Calculated properties

When Ta substituting for Nb in TiNbAl2 in P4/mmm (1 in 8) is calculated with HSE06, the substitution energy E_sub is 0.23 eV.

When CoMg8 in P-62m is calculated with r2SCAN-L (remark: doubtful: it includes the strain energy of another functional's geometry), the E_f is 0.08 eV atom⁻¹.

When Mn2Sn3O8 in C2/m is calculated with PBEsol, the E_f is -1.53 eV atom⁻¹.

When CaCuBi (10-10) in P-62m (12.4 Å film) is calculated with HSE06 (remark: doubtful: it includes the strain energy of another functional's geometry), the surface energy σ is 0.70 J/m^2.

When FeCo3Pd3 (010) in Imm2 (3.5 Å film) is calculated with PBEsol, the density of states N(E) averaged over approximately E_F ± 0.2 eV is 1.224 states/eV per atom, the degree of spin polarisation around E_F is -67.57 % and the largest on-site spin moment is 2.961 Bohr magnetons.

When VSiGe in P3212 is calculated with r2SCAN, the calculated electronic band gap is 0.00 eV.

We ran optB88-vdW on a neutral Mg-on-Ru antisite in Mg2RuH6 in Fm-3m (72-atom cell, from the pure elements) (remark: doubtful: it includes the strain energy of another functional's geometry) and found that its E_f is 2.94 eV.

We ran LDA on YAlSi (10-10) in P-62m (6.0 Å film) and found that its density of states N(E) averaged over approximately E_F ± 0.2 eV is 0.392 states/eV per atom.

We ran r2SCAN+rVV10 on a freestanding sheet of Si2Te in Cmcm (2 layers) and found that its density of states N(E) averaged over approximately E_F ± 0.2 eV is 0.071 states/eV per atom.

When MgPd2Zn in Immm is calculated with optB88-vdW, the density of states N(E) averaged over approximately E_F ± 0.4 eV is 0.231 states/eV per atom.

We ran r2SCAN on a Re_Ni center in wolframite-type nickel molybdate in P2/c (1 in 4) (remark: not the ground state; doubtful) and found that its substitution energy E_sub is 1.06 eV.

We ran HSE06 on Ag substituting for Ir in Mg3Y3Ir2Al in P31m (1 in 6) (remark: doubtful: it includes the strain energy of another functional's geometry) and found that its substitution energy E_sub is 0.89 eV.

When LaNbMnGe2 (100) in I-4m2 (4.0 Å film) is calculated with HSE12, the magnetic moment per atom is 0.20 μB/atom.

We ran PET-OMat-S (machine-learned potential) on pyrite-type SiN2 (001) (8.9 Å film) and found that its surface energy σ is 2.06 J/m^2.

When LaPdCd in P-62m is calculated with PBEsol, the volume per atom is 23.0 Å^3/atom.

When ScInS2 (11-20) in P63/mmc (3.7 Å film) is calculated with r2SCAN+SOC (remark: doubtful: it includes the strain energy of another functional's geometry), the surface energy σ is 0.46 J/m^2.

We ran PBEsol on rock-salt neptunium arsenide (001) (14.3 Å film) and found that its mean NN distance is 2.824 Å, its film thickness (nucleus to nucleus) is 11.69 Å and its minimum interatomic distance is 2.772 Å.

We ran HSE06 on hexagonal Ni3In (0001) (8.3 Å film) and found that its calculated electronic band gap is 0.00 eV. As measured, bulk Ni3In (P63/mmc) has a band gap of 0 eV (a metal, no gap).

When Ni9Hf7Ti2 in Cm is calculated with PBEsol, the calculated electronic band gap is 0.00 eV.

We ran vdW-DF-cx on Cd2SSe (110) in I-42d (4.2 Å film) and found that its VBM depth below vacuum is 5.95 eV.

We ran r2SCAN on La2CoRh3Pt6 in C2/m (remark: not the ground state) and found that its compression modulus is 176 GPa.

We ran MS-PBEl on GaAl3BAs5 (11-20) in R3m (7.8 Å film) and found that its calculated direct gap E_g,dir is 1.296 eV.

When the (010) surface of Sc3InN4 in Pmmn (11.3 Å film) is calculated with PBEsol, the surface energy σ is 1.18 J/m^2.

When a V_Se^× center in Li2HgSiSe4 in I-42m (32-atom cell) is calculated with DD-PBE0, the calculated largest energy gap near the Fermi level is 1.929 eV and the calculated ε(lowest unoccupied) − ε(highest occupied) is 1.929 eV.